When the neutral H interstitial (H_{i}) in F6LiRu (P312, trigonal) (24-atom cell, μ_i = μ_i(pure element)) is calculated with DFT (r2SCAN), the E_form is -0.57 eV.

We ran DFT (LDA) on a (100)-oriented AuNb2 surface (P4/nmm, tetragonal) (t_film = 10.1 Å) and found that its E_vac − E_F is 3.63 eV.

We ran rev-vdW-DF2 on the (110) surface of Ti2Mo2Ru (I4/mmm) (6.5 Å film) and found that its DOS near E_F (about ±0.2 eV) is 0.913 states/eV per atom.

We ran DFT (r2SCAN) on a (10-11)-oriented Ir2PdY4 surface (R-3m, rhombohedral) (t_film = 8.2 Å) and found that its E_vac − E_F is 2.74 eV.

We ran DFT (r2SCAN) on the neutral Ti vacancy (VTi) in Au2SnTi (P4/mmm, tetragonal) (32-atom supercell) and found that its average nearest-neighbor outward relaxation at the defect site is -0.022 angstrom and its maximum host-atom displacement Δr_max is 0.124 angstrom.

When O substituting for N (site 3 of 8) in Ga5Al3N8 (R3m) (4.17% O) is calculated with GAM (remark: doubtful), the cell spin magnetic moment is 0.358 μB and the largest local spin magnetic moment μ_spin is 0.013 μB.

When Te at the I position (TeI) in a sheet of ILaPt (site fraction 1/8) is calculated with MGGAC (remark: doubtful), the ionisation energy is 4.94 eV.

When the neutral Cr vacancy (VCr) in CrN2 (P-6m2, hexagonal) (N-rich case, periodic cell with 36 atoms) is calculated with TM (remark: doubtful: it includes the strain energy of another functional's geometry), the E_form is 5.15 eV.

We ran SG4 on a neutral In antisite on the Y site (InY) (next to 2 In, 3 Te and 10 Y) in In3Te3Y10 (P-62m, hexagonal) (32-atom cell, μ_i = μ_i(pure element)) (remark: doubtful: it includes the strain energy of another functional's geometry) and found that its E_form is 1.13 eV.

We ran DFT (r2SCAN) on a sheet of TiTe2 (P63mc) (4 layers) (remark: doubtful: the result may have an error that comes from the set-up or the analysis) and found that its E_vac − E_F is 4.97 eV. Experiment gives TiTe2 (1T-CdI2 type, P-3m1) a work function of 5.5 eV ((001) face, very-low-energy electron diffraction).

When a (11-20)-oriented As4Ga4InN surface (R3m, rhombohedral) (t_film = 5.9 Å) is calculated with r²SCAN+D3(BJ), the CBM depth below vacuum is 4.44 eV.

When a (010)-oriented Ca2O4Si surface (C2/c, monoclinic) (t_film = 11.0 Å) is calculated with SG4, the ionisation energy is 6.17 eV.